## α-Ge3N4
LDA results
theoretical energy gap: 2.28 eV

## orthorhombic ordered PbS0.5Te0.5 (Pmm2, No. 25)
PBEsol results
theoretical energy gap: 0.33 eV

## rhombohedral AlBN2 (R3m, No. 160), biaxial ε_∥ = -0.5%, (0001) plane
PBE0@PBE results
theoretical energy gap: 5.08 eV

## monoclinic Sn2Ge2SeTe3 (Cm, No. 8), +1.6% [001] uniaxial strain, lateral dimensions fixed
HSE06@PBE results
theoretical energy gap: 0.64 eV

## HfZrSn2Se8 (hafnium zirconium tin selenide), atomically thin sheet, in the unit cell of HfZrSn2S8
WC results
theoretical energy gap: 0.36 eV

## Fe3Co4Ni2Si3 (P-3m1)
LDA results
theoretical energy gap: 0.00 eV

## trigonal Li-Ag-Sn compound LiAgSn2 (P-3m1, No. 164)
LDA results
theoretical energy gap: 0.00 eV

## hexagonal ordered Hf0.5Zr0.5 (P-6m2, No. 187), biaxial ε_∥ = -3%, (0001) plane
TPSS results
theoretical energy gap: 0.00 eV

## monoclinic Ti-Pt-Al compound Ti3PtAl4 (Pm, No. 6)
MS2 results
theoretical energy gap: 0.00 eV

## tetragonal Ag2MgSiS4 (I-4, No. 82), biaxial ε_∥ = +3%, (001) plane
HSE06@PBE results
theoretical energy gap: 2.85 eV

## monoclinic ordered Sn0.25Si0.75O2 (C2, No. 5), in the unit cell of GeSi3O8
RPBE results
theoretical energy gap: 3.51 eV

## hexagonal TaMoS4 (tantalum molybdenum sulfide) (P-6m2, No. 187), biaxial ε_∥ = -2.4%, (0001) plane
optB88-vdW results
theoretical energy gap: 0.00 eV

## trigonal InYO3 (indium yttrium oxide) (P3m1, No. 156)
PBEsol results
theoretical energy gap: 1.98 eV
lab value: InYO3 (P63cm): band gap 3.8 eV (powder, diffuse reflectance edge)

## MoS2 (molybdenum sulfide), atomically thin sheet
PBE results
theoretical energy gap: 1.67 eV

## orthorhombic YInAlN3 (yttrium indium aluminum nitride) (Imm2, No. 44)
HSE06@PBE results
theoretical energy gap: 2.49 eV

## orthorhombic GaInAsSb (Pmm2, No. 25), biaxial ε_∥ = +0.8%, (100) plane
r²SCAN+rVV10 results
theoretical energy gap: 0.00 eV